phosphorus(III) oxide (space group I213, no. 199)
functional: DFT-PBE
density: 1.42 g/cm3
cohesive energy per atom: 4.78 eV per atom
lab value: P4O6 (P21/m): cohesive energy = 4393.7 kJ/mol (enthalpy of atomisation at 298.15 K); P4O6 (monoclinic, P21/m): density = 2.136 g/cm³ (293 K)

dirubidium peroxide (space group P42/mnm, no. 136), start: HSE06
functional: G0W0 from HSE06
minimum direct energy gap Eg from HSE06-based G₀W₀: 4.14 eV
minimum direct gap minus fundamental gap (G0W0 on HSE06): 0.00 eV

RbCrF3 (space group Pm-3m)
functional: DFT-r2SCAN
mean atomic volume: 14.7 Å3/atom

NaMnFeOsO6 (space group R3, no. 146)
functional: DFT-r2SCAN
formation energy from the elements: -1.59 eV per atom

Ti3O (space group Cmmm, no. 65)
functional: DFT-r2SCAN
density: 4.96 g/cm3
energy relative to competing phases: -22 meV per atom
cohesive energy per atom: 5.75 eV per atom
Fermi-level density of states: 0.51 per eV per atom

LiFePO4 (space group Cmcm)
functional: DFT-PBE
highest magnetic moment on any atom: 3.37 μB
magnetisation μ0M: 0.00 T
absolute spin polarisation at the Fermi level: 0.0 %
energy of the lowest non-ferromagnetic order relative to the ferromagnetic state: -11 meV per magnetic atom
lab value: LiFePO4 (olivine, Pnma): ordered moment = 3.8 μB (for Fe, neutron diffraction); LiFePO4 (orthorhombic olivine, Pnma): saturation moment per atom = 0.6286 μB (single crystal, in a saturating field, 5 K, pulsed-field magnetization)

LiGd4RhSi4 (space group P21/m)
functional: DFT-r2SCAN
mean atomic volume: 20.7 Å3/atom

NaCaVF5 (space group C2/m, no. 12)
functional: DFT-r2SCAN
formation energy from the elements: -3.45 eV per atom

SrBiO2Br (space group Cmcm, no. 63)
functional: vdW-DF3-opt2
mean atomic volume: 20.9 Å3/atom
lab value: volume = 20.88 Å³/atom (diffraction)

Zr2Br3Cl (space group Cm, no. 8)
functional: r2SCAN+rVV10
net spin moment: 0.00 μB/atom

Na2MgSn (space group P63/mmc, no. 194)
functional: DFT-r2SCAN
density: 2.85 g/cm3
energy relative to competing phases: -39 meV per atom
cohesive energy per atom: 2.07 eV per atom

Ba3Gd2Th5As10 (space group P-3m1, no. 164)
functional: r2SCAN+rVV10
formation energy from the elements: -1.62 eV per atom